First-principles data

DFT-LDA predicts that SiWO₅ [Pmmm] (external pressure of 8 GPa) has an atomic volume of 11 Å³/atom.
DFT (PBEsol) gives orthorhombic NiGe [Pnma] an atomic volume of 13 Å³/atom. In the lab, it shows a volume of 13.40 Å³/atom (diffraction).
RPBE gives ordered Sn₀.₇₅Si₀.₂₅C [P4̄3m] (under biaxial strain of +0.5% in the (001) plane) an atomic volume of 15 Å³/atom.
PET-OMat-S (machine-learned potential) predicts that GeSi₂C₂Sn [P3m1] has an atomic volume of 16 Å³/atom.
MACE-MPA-0 (machine-learned potential) gives Sr₂ZrHfO₆ [Pmm2] an atomic volume of 15 Å³/atom.
PET-OMat-S (machine-learned potential) predicts that Al₃N₂P [P3m1] has an atomic volume of 13 Å³/atom.
r2SCAN meta-GGA predicts that AgInS2 [P-4m2] has an atomic volume of 25 Å³/atom. When AgInS2 (R-3m) is measured, the volume is 19.76 Å³/atom (diffraction).
PW91 gives ordered GaP₀.₂₅As₀.₇₅ [Cm] an atomic volume of 23 Å³/atom.
DFT (PBE) gives damiaoite (PtIn₂) an atomic volume of 23 Å³/atom. In experiments on PtIn2 (Fm-3m), the volume is 21.37 Å³/atom (diffraction).
DFT (PBEsol) gives Ba₃SrMo₄O₁₆ [P1] (under biaxial strain of -0.75% in the (010) plane) an atomic volume of 16 Å³/atom.
PET-OMAD-S (machine-learned potential) predicts that PtSi [P6₃/mmc] has an atomic volume of 16 Å³/atom. Experimentally, PtSi (Pnma) has a volume of 14.79 Å³/atom (diffraction).
PBE+D3(BJ) predicts that NbW3S8 [Pmm2] (-0.5% biaxial strain in the (010) plane) has an atomic volume of 17 Å³/atom.